As measured, TiSi (Pnma) has a = 6.55, b = 3.64, c = 4.99 Å (published cell of synthetic TiSi, on the paper's own axes) and a density of 4.34 g/cm³ (FeB type). At the PBEsol level, B27 TiSi shows a lattice constant a of 6.455 Å, a unit cell dimension b of 3.621 Å, a c of 4.963 Å, a density ρ of 4.349 g/cm^3, an average nearest-neighbour interatomic distance of 2.467 Å and a minimum interatomic distance of 2.391 Å.

According to r2SCAN, O substituting for N in Na2NBr (space group P-6m2) (1 in 8) has a lattice constant a of 3.970 Å, a c of 11.88 Å, an average nearest-neighbor distance at the doped site of 1.654 Å and a volume change per atom of -0.690 %.

At the r2SCAN level, In(Mg) (next to 3 S and 1 Se) in Mg2SSe (space group R3m) (1/14 substitution) shows a lattice constant a of 4.141 Å, a c of 20.05 Å, an average distance from the dopant site to its 4 nearest neighbors of 2.724 Å and a volume change per atom of 1.984 %.

At the PBEsol level, Sn(Al) in Al2Sc3N5 (space group R-3m) (1/8 substitution) shows a lattice constant a of 3.075 Å, a c of 37.46 Å, an average distance from the dopant site to its 6 nearest neighbors of 2.172 Å and a volume change per atom of 1.795 %.

According to PBEsol, SnGeO4 (space group P-421m) has a lattice constant a of 4.597 Å and a c of 6.110 Å.

According to PBE, Pt(Au) (next to 12 Au) in CuAu4 (space group R-3m) (1/28 substitution) has a lattice constant a of 2.901 Å, a c of 34.69 Å, an average distance from the dopant site to its 12 nearest neighbors of 2.915 Å and a volume change per atom of -0.533 %.

According to r2SCAN, Zn(Ga) (site 2 of 3) in InGa5N6 (space group R3) (doped with 20% zinc) has a lattice constant a of 5.617 Å, a c of 15.99 Å, an average distance from the dopant site to its 4 nearest neighbors of 2.002 Å and a volume change per atom of 0.587 %.

According to PBEsol, Cd2Rh (space group P4/mmm) (at a (001) biaxial strain of -0.8%) has a lattice constant a of 4.480 Å and a c of 3.017 Å.

According to PBEsol, Zr(Ti) in AlAgCoTi (space group P4mm) ((001)-oriented, in-plane biaxial strain of -3.6%, 1 of 8 sites doped) has a lattice constant a of 2.738 Å, a c of 7.392 Å, an average distance from the dopant site to its 13 nearest neighbors of 2.813 Å and a volume change per atom of 0.842 %.

According to PBEsol, Si substituting for Ga (site 3 of 3) in Ti3Mo3Ga4 (space group Amm2) (12.5% Si) has a lattice constant a of 3.371 Å, a unit cell dimension b of 9.467 Å, a c of 9.501 Å, an average distance from the dopant site to its 9 nearest neighbors of 2.560 Å and a volume change per atom of -0.778 %.

According to r²SCAN+D3(BJ), C substituting for Ga in GaS (space group R-3m) (7.14% C) has a lattice constant a of 3.559 Å, a c of 22.98 Å, an average distance from the dopant site to its 4 nearest neighbors of 2.012 Å and a volume change per atom of -2.584 %.

At the r2SCAN level, S(N) (site 4 of 4) in Sc2YN3 (space group P2/m) (1/12 substitution) shows a lattice constant a of 5.777 Å, a unit cell dimension b of 3.330 Å, a c of 8.148 Å, an average distance from the dopant site to its 6 nearest neighbors of 2.496 Å and a volume change per atom of 3.840 %.